Computed values

Compound & Symmetry & System & Functional & Remark & Result & measured \\
\hline
Mg3CrV4P16O48 & No. 3 & - & r2SCAN+U & - & heat of formation -2.52 eV atom⁻¹ & - \\
diopside (calcium magnesium metasilicate) & No. 15 & - & HSE & - & calculated minimum direct energy gap 7.03 eV & - \\
AgCuSiSe3 & No. 9 & - & r2SCAN+rVV10 & - & ρ 5.44 g/cc; decomposition energy ΔEd (compound minus competing phases) 39 meV atom⁻¹; cohesive energy per atom 3.68 eV atom⁻¹ & - \\
ScZr2O2 & P-3m1 & - & r²SCAN & - & highest magnetic moment on any atom 0.03 Bohr magnetons; magnetization 0.03 T; modulus of the electron spin polarization P(EF) 3 % & - \\
HfTiN2I2 & P2/c & - & the study of doping limits (r2SCAN+rVV10, against HSE06's band edges) & - & n-type doping limit below the CBM -0.37 eV & - \\
InAlO3 & No. 186 & (21-30)-oriented surface & r²SCAN & - & specific surface energy 1.49 J/m2 & - \\
GdGe17Si6O47F & No. 1 & - & r²SCAN & - & rigidity modulus 26 GPa; elastic modulus (E) 63 GPa & - \\
TiNbMoN3 & No. 146 & - & r²SCAN & - & ρ 7.61 g/cc; decomposition energy ΔEd (compound minus competing phases) -6 meV atom⁻¹; cohesive energy per atom 6.47 eV atom⁻¹; density of states at the Fermi energy 0.04 per eV per atom & - \\
TiO(NO3)2 & I212121 & (110) surface & r2SCAN+U+rVV10 & - & IP 7.96 eV & - \\
Fe24PoS47 & Pm & - & r²SCAN & - & heat of formation -0.48 eV atom⁻¹ & - \\
Bi2MgCdZnBr12 & P312 & - & r²SCAN & - & total magnetic moment per atom 0.00 μ_B/atom & - \\
CuZn6AlTe2S6 & Cm & - & r²SCAN & - & V/N 21.4 Å^3/atom & - \\
SrLaNiTaO6 & No. 7 & - & r2SCAN+U & - & total magnetic moment per atom 0.00 μ_B/atom & - \\
MnGa & Pnma & - & r²SCAN & - & V/N 14.4 Å^3/atom & - \\
Si3O3(PO4)2 & P-3c1 & (10-10) surface & r2SCAN+rVV10 & - & specific surface energy 1.57 J/m2 & - \\
MgNiO3 & No. 148 & - & r²SCAN & - & ρ 4.69 g/cc; decomposition energy ΔEd (compound minus competing phases) 16 meV atom⁻¹; cohesive energy per atom 4.72 eV atom⁻¹ & - \\
Ga2S3 & Cmc21 & - & r2SCAN+rVV10 & - & V/N 26.1 Å^3/atom & Ga2S3 (Cc): volume = 21.34 Å³/atom (294 K, diffraction) \\
Sb2Te & R-3m & (0001) surface & r2SCAN+rVV10 & - & IP 4.50 eV & - \\
SnIr2Te2S & No. 14 & - & HSE & - & calculated minimum direct energy gap 1.29 eV & - \\
Co3Ni2Pt & No. 5 & (001)-oriented surface & r²SCAN & - & specific surface energy 1.67 J/m2 & - \\
Ba15Ru3O19 & No. 47 & - & r²SCAN & - & ρ 6.25 g/cc; cohesive energy per atom 5.28 eV atom⁻¹; density of states at the Fermi energy 0.067 per eV per atom & - \\
corundum-type vanadium sesquioxide & No. 167 & (11-20)-oriented surface & r2SCAN+rVV10 & - & specific surface energy 1.76 J/m2 & - \\
TbCuTeS & No. 14 & - & HSE & 4f levels left out & calculated minimum direct energy gap 1.13 eV; calculated Eg (with SOC) 1.00 eV & - \\
ZnGa2TiN4 & No. 31 & - & HSE & - & calculated E_gap 4.02 eV & - \\
cubic perovskite strontium germanate & - & - & evGW0 & - & calculated E_gap 2.83 eV & band gap = 2.7 eV (cubic perovskite) \\
Ni2Ga2Al & P-3m1 & (01-11) surface, no spin & r²SCAN & - & E_vac − EF 4.50 eV & - \\
YHgIO6 & No. 149 & - & r2SCAN+rVV10 & - & ρ 6.80 g/cc; decomposition energy ΔEd (compound minus competing phases) 105 meV atom⁻¹; cohesive energy per atom 3.94 eV atom⁻¹ & - \\
ThAl3 & P63/mmc & (0001) surface & r²SCAN & - & E_vac − EF 3.84 eV & - \\
Ta3C & No. 194 & - & r²SCAN & - & total magnetic moment per atom 0.00 μ_B/atom & - \\
Ca4PbO5 & No. 87 & - & HSE & - & V/N 14.7 Å^3/atom & - \\
Sr2ZrSnSi2O10 & No. 2 & - & r²SCAN & - & heat of formation -3.09 eV atom⁻¹ & - \\
Al4Si3O12 & C2/c & - & r²SCAN & - & V/N 9.2 Å^3/atom & - \\